Simulation summary

tetragonal Cu$_4$TiS$_4$ (I$\bar{4}$2m, tetragonal) | PBE+rVV10L | formation enthalpy -0.7 eV atom⁻¹
cubic Pb (Fm$\bar{3}$m, cubic) | PBEsol | direction-averaged Drude plasma frequency 9.376 eV | directionally averaged resistivity–mean free path product 8.206 10⁻¹⁶ Ω m² [lab value: plasma energy = 7.36 eV (Drude fit by eye to infrared optical constants)]
HfSTe, 2D sheet, bilayer, 0° twist, Te atop Hf | PBE+D3(BJ) (remark: doubtful) | workfunction 4.8 eV
tetragonal K$_2$Cu$_2$MnCdS$_4$ (P$\bar{4}$m2, tetragonal), (1+1) SL | TPSS | maximum atom-resolved spin moment 4.083 Bohr magnetons